{"compound": "orthorhombic FeYO3", "space_group": "Pnma, #62", "method": "r2SCAN+rVV10", "volume per atom [Å³ per atom]": 11.1, "experiment": "volume 11.19 Å³/atom (diffraction)"}
{"compound": "TiRh", "space_group": "P4/mmm", "method": "DFT (r2SCAN)", "volume per atom [Å³ per atom]": 14.7, "experiment": "volume 14.60 Å³/atom (diffraction)"}
{"compound": "monoclinic In2Ag2GeSe6", "space_group": "Cc, #9", "method": "DFT (PBE)", "volume per atom [Å³ per atom]": 27.8, "experiment": "volume 25.76 Å³/atom (diffraction)"}
{"compound": "monoclinic GeP", "space_group": "C2/m", "method": "MACE-MPA-0 (a learned potential that was trained on PBE), at its own relaxed structure and not DFT's", "volume per atom [Å³ per atom]": 22.7, "experiment": "volume 20.75 Å³/atom (90 K, diffraction)"}
{"compound": "orthorhombic Ir2S3", "space_group": "Pbcn, #60", "method": "DFT (PBEsol)", "volume per atom [Å³ per atom]": 15.4}
{"compound": "β-Mo2Bi2O9", "method": "r2SCAN+D4", "volume per atom [Å³ per atom]": 14.8, "experiment": "volume 14.81 Å³/atom (diffraction)"}
{"compound": "MnP-type PtSi", "method": "DFT (r2SCAN)", "volume per atom [Å³ per atom]": 15.1, "experiment": "volume 14.79 Å³/atom (diffraction)"}
{"compound": "orthorhombic SiS2", "method": "r2SCAN+rVV10", "volume per atom [Å³ per atom]": 24.3, "experiment": "volume 24.65 Å³/atom (diffraction)"}
{"compound": "orthorhombic BiSeI", "space_group": "Pnma, #62", "method": "DFT (PBE)", "remark": "it relaxed far from the starting structure", "volume per atom [Å³ per atom]": 38.0, "experiment": "volume 32.34 Å³/atom (293 K, diffraction)"}
{"compound": "pyrite-type MnSe2", "method": "r2SCAN0", "volume per atom [Å³ per atom]": 22.4, "experiment": "volume 22.02 Å³/atom (diffraction)"}
{"compound": "Ta3N5", "space_group": "Cmcm", "method": "revPBE", "volume per atom [Å³ per atom]": 13.1, "experiment": "volume 12.73 Å³/atom (diffraction)"}
{"compound": "PbCrO4", "space_group": "P21/c", "method": "rVV10", "volume per atom [Å³ per atom]": 15.0, "experiment": "volume 14.62 Å³/atom (diffraction)"}
{"compound": "Re3B", "space_group": "Cmcm", "method": "RPBE", "volume per atom [Å³ per atom]": 12.7, "experiment": "volume 12.21 Å³/atom (diffraction)"}
{"compound": "monoclinic V6O13", "space_group": "C2/m, #12", "method": "BLYP", "volume per atom [Å³ per atom]": 12.0, "experiment": "volume 11.49 Å³/atom (diffraction)"}
{"compound": "wurtzite BeO", "method": "r2SCAN, at 300 K with vibrations", "volume per atom [Å³ per atom]": 7.0, "experiment": "volume 6.90 Å³/atom (diffraction)"}
{"compound": "wolframite-type MnMoO4", "space_group": "P2/c", "method": "revPBE", "volume per atom [Å³ per atom]": 11.8, "experiment": "MnMoO4 (C2/m): volume 14.23 Å³/atom (diffraction)"}